Calculations on a (11-20) film of intermetallic CoFe (approximately 9 Å thick, with Ti on the outermost Fe sites) with r2SCAN+rVV10 (remark: doubtful: the cells may differ in a second way, such as a distortion that only some of them made, so their differences needn't come from the stated change) yield a magnetic moment per atom of 1.64 Bohr magnetons per atom.

Calculations on orthorhombic Cl5 Cs2 I1 Pb1 Sn1 (Pmmm, No. 47) with GGA-PBE (remark: doubtful: the cell and its end members may not have kept one structure) yield a ΔH_mix relative to Cs2PbSnCl6 (P4/mmm) and Cs2PbSnI6 (P4/mmm) of 26.58 meV/atom.

Calculations on a hexagonal Ca3 S1 Se2(11-20) slab (P-6m2, No. 187) (10.2 Å thick film) with HSE06@PBE yield a VBM depth below vacuum of 5.24 eV.

With MACE-MPA-0 (machine-learned potential), we obtain for monoclinic hafnium cobalt nickel silicide (HfCoNiSi2) (C2/m, No. 12) an atomic volume of 13.6 Å³ per atom.

With rev-vdW-DF2, we obtain for As substituting for Te (next to 3 Nb) in NbWTe4 (P-6m2) (1 in 16) an a-axis length of 3.587 Å, a lattice constant c of 13.87 Å, a mean dopant-site bond length (CN = 3) of 2.563 Å and a lattice volume change on a per-atom basis of -0.891 %.

With PBE+D3(BJ), we obtain for S substituting for N (site 4 of 4) in monoclinic Ge1 N4 Si2 (P21/m, No. 11) (1-in-16 replacement) (remark: doubtful: it includes the strain energy of another functional's geometry) an energy of substitution of 2.88 eV.

With PET-OMat-S (machine-learned potential), we obtain for the (11-20) surface of GaAlNP (P3m1) (7.0 Å film) a surface formation energy of 0.44 J/m2.

Calculations on monoclinic C1 N1 Nb2 (C2/m, No. 12) with GGA-PBE yield an atomic volume of 11.1 Å³ per atom.

With GGA-PBE, we obtain for InGa3Sb4 (R3m) an a-axis length of 4.472 Å and a lattice constant c of 43.84 Å.

With LDA, we obtain for a neutral missing Ga atom in rhombohedral indium gallium oxide (InGaO3) (R3c, No. 161) (pure-element reservoirs, 40-atom supercell) (remark: doubtful: it includes the strain energy of another functional's geometry) a ΔEf of 9.54 eV.

Calculations on a sheet of monoclinic tantalum tin selenide (TaSnSe4) (P2/m, No. 10) (3 ML) with PBE+D3(BJ) yield a DOS near EF (about ±0.2 eV) of 0.406 states/eV per atom.

Calculations on a sheet of β-PbO (2 ML) with MACE-MPA-0+D3(BJ) (machine-learned potential) yield a cleavage energy Ecl of 0.47 J/m2.

With GGA-PBEsol, we obtain for an orthorhombic intermetallic NiCuAl2(100) slab (Imm2, No. 44) (8.2 Å thick film) (remark: doubtful) a DOS near EF (about ±0.2 eV) of 0.397 states/eV per atom.

Calculations on a neutral missing O atom (site 1 of 2) in triclinic C1 Na2 O3 (P-1, No. 2) (pure-element reservoirs, 36-atom supercell) with MACE-MPA-0+D3(BJ) (machine-learned potential) yield a ΔEf of 5.01 eV.

Calculations on a trigonal Cd2 Hg1 S2 Se1(11-20) slab (P3m1, No. 156) (4.3 Å thick film) with HSE06@PBE yield a calculated band gap Eg of 2.52 eV.

With GGA-PBEsol, we obtain for the (100) surface of monoclinic GaAlO3 (C2/m) (11.8 Å film) an electron affinity χ of 3.93 eV.

With GGA-PBEsol, we obtain for the (010) surface of orthorhombic PtSi (Pnma) (3.6 Å film) a mean NN distance of 2.433 Å, a film thickness (nucleus to nucleus) of 2.660 Å and a shortest interatomic contact of 2.433 Å.

Calculations on monoclinic Al5 As2 P1 Sb2 (Cm, No. 8) with PBE+D3 yield a calculated band gap Eg of 0.86 eV.

Calculations on Y2ScGaN4 (Cm) with GGA-PBEsol (remark: doubtful) yield a mean high-frequency relative permittivity of 9.600 and a mean long-wavelength refractive index of 3.098.

Calculations on Ga4Bi3Sb (I4mm) with r²SCAN yield a DOS near EF (about ±0.4 eV) of 0.306 states/eV per atom.

With r²SCAN, we obtain for the (100) surface plane of rammelsbergite (NiAs2) (4.7 Å thick film) an electron work function of 4.88 eV.

With GGA-PBEsol, we obtain for trigonal Cd8 S3 Se1 Te4 (P3m1, No. 156) a ΔH_mix relative to Cd2STe (P3m1) and Cd2SeTe (P3m1) of -0.067 meV/atom, a Hill-averaged shear modulus GH of 12.07 GPa, an E_VRH of 33.63 GPa, a C11 of 68.80 GPa, a C12 of 45.49 GPa and a C13 of 39.68 GPa.

Calculations on zinc-blende CdS (F-43m) with vdW-DF-cx (remark: doubtful: it includes the strain energy of another functional's geometry) yield a formation energy of -0.67 eV/atom. As measured, it has a formation enthalpy of -147.6 kJ/mol (powder, 298 K, oxide melt drop solution calorimetry).

With GGA-PBEsol, we obtain for TaSiC2 (P63mc) an a-axis length of 3.191 Å, a lattice constant c of 11.05 Å, a crystallographic density Dx of 7.944 g/cm3, a mean NN distance of 1.957 Å and a shortest interatomic contact of 1.925 Å.